Calculated properties

Experiment gives unstrained MoSe2 (P63/mmc) a smallest direct gap of 1.54 eV (spectroscopic ellipsometry). With LDA (VWN), we obtain for 3R-MoSe2 in R3m (-2% uniaxial strain along [0001]) a calculated direct gap E_g,dir of 1.552 eV. Calculations on Mg2HgZnS4 in #8 with MACE-MPA-0 (machine-learned potential) yield a softest optical mode frequency at q = 0 (negative if unstable) of 37.84 1/cm. Calculations on ordered AlAs0.25Sb0.75 in #25 with HSE06 yield a density of 4.121 g/cm3 and a mean NN distance of 2.572 Å. With rigid-ion Morse (force field), we obtain for Ba2Sc2O5 in #123 a C44 of 41.50 GPa and an isotropic Poisson ratio (VRH) of 0.310. Calculations on BaSr5O6 in #12 with MS2 (remark: doubtful: it includes the strain energy of another functional's geometry) yield a ΔE_f of -2.82 eV/atom. With MS-PBEl, we obtain for Ru3Pd3Al5Ga in #35 a D(E) averaged from about 0.4 eV below to about 0.4 eV above E_F of 0.225 states/eV per atom. Calculations on IrCo4Ni3 in #156 with PET-OMat-S (machine-learned potential) yield a ΔE_f of 0.05 eV/atom. With HSE06, we obtain for LaZrPd2Ge2 in #164 a calculated band gap of 0.00 eV. With PBEsol, we obtain for Mn2V2O7 in #15 (remark: doubtful) an electron effective mass m* of 1.53 m_e. Calculations on hcp Ta with r2SCAN yield a D(E) averaged from about 0.2 eV below to about 0.2 eV above E_F of 1.252 states/eV per atom. With r2SCAN+D3(BJ), we obtain for Pt2S2SeTe in #11 (under 1 GPa) a calculated band gap of 0.00 eV. With evGW0@r2SCAN, we obtain for ZnIn2GeO6 in #146 (-1.6% uniaxial deformation along [0001]) a calculated band gap of 3.54 eV. With PBEsol+DMFT, we obtain for Co2PtPd in Pmmm a maximum dynamically screened moment of a d shell in the paramagnetic state of 1.557 μB, a max. d-shell μ_inst of 1.883 μB and a ratio of the quasiparticle effective mass to the band mass of 4.302. With HSE06, we obtain for Rb2AsSiH in P21/m a calculated band gap of 1.11 eV. With TASK, we obtain for CdGa2GeAs4 in #121 a hole conductivity effective mass (directional harmonic mean) of 0.160 m_e. With SCAN, we obtain for LaRuSnSi in #11 a calculated band gap of 0.00 eV. With r2SCAN, we obtain for V2InO6 in #12 (ε_biax = +1.5% in the (001) plane) a largest In–ligand distance in the first coordination shell of 2.236 Å and a (001) out-of-plane strain of -1.383 %. With HISS, we obtain for ZrTi5Ga2O2 in #38 (using the Hf5ZrGa2O2 cell parameters) a D(E) averaged from about 0.2 eV below to about 0.2 eV above E_F of 0.401 states/eV per atom. With HSE06, we obtain for TiNb2WCo2 in #107 (ε_biax = +1.5% in the (001) plane) a D(E) averaged from about 0.4 eV below to about 0.4 eV above E_F of 0.710 states/eV per atom, a ΔE vs. the undeformed cell of 9.506 meV per atom and a mean biaxial stress (tension positive) of 6.788 GPa. Calculations on BaMg2Au3 in #123 with MVS (remark: doubtful) yield a D(E) averaged from about 0.2 eV below to about 0.2 eV above E_F of 0.420 states/eV per atom. With r2SCAN, we obtain for LuVAsO in Pmma a ΔE_f of -1.93 eV/atom. With r2SCAN, we obtain for AgSnTlS3 in #63 a volume per atom of 24.0 A^3/atom. With PET-OMat-S (machine-learned potential), we obtain for Cr3Co in #63 a ΔE_f of 0.12 eV/atom. Calculations on CdCrF6 in #148 (using the CdMoF6 cell parameters) with HSE06 yield a maximum spin magnetic moment on a single atom of 1.749 μB. Calculations on Y3AlO6 in R3 with MACE-MPA-0 (machine-learned potential) yield a ΔE_f of -3.46 eV/atom. Measurements on unstrained Mn3Ge (D0_22, I4/mmm) find a saturation moment per atom of 0.23 μB (298 K, composition Mn3.4Ge). With GAM, we obtain for Cu3Au-type Mn3Ge (ε_biax = +1.6% in the (111) plane) a net spin moment of 2.85 μB/atom. In the lab, unstrained BaCu2O2 (I41/amd) shows a volume of 16.48 Å³/atom (diffraction). Calculations on BaCu2O2 in #141 (+1% uniaxial deformation along [100]) with rigid-ion Morse (force field) yield a volume per atom of 16.2 A^3/atom. With vdW-DF-C09, we obtain for Hf6RhPb2 in #189 a D(E) averaged from about 0.2 eV below to about 0.2 eV above E_F of 0.847 states/eV per atom. With HSE06, we obtain for Cs2InH5 in #123 (-1% uniaxial deformation along [110]) a calculated direct gap E_g,dir of 2.901 eV, a hole conductivity effective mass (directional harmonic mean) of 0.784 m_e, a ΔE vs. the undeformed cell of 0.136 meV per atom and a σ (uniaxial, tension positive) of -0.146 GPa. With PBEsol, we obtain for Hg3Zn3Se4Te2 in P3m1 (-3% uniaxial strain along [0001]) a volume per atom of 27.1 A^3/atom. Calculations on Ru2RhNi2Pt5 in #166 with r2SCAN yield a D(E) averaged from about 0.2 eV below to about 0.2 eV above E_F of 1.452 states/eV per atom. Calculations on Cd4MnPd5 in #123 (AFM stacking of FM (100) layers) with r2SCAN yield a net spin moment of 0.00 μB/atom.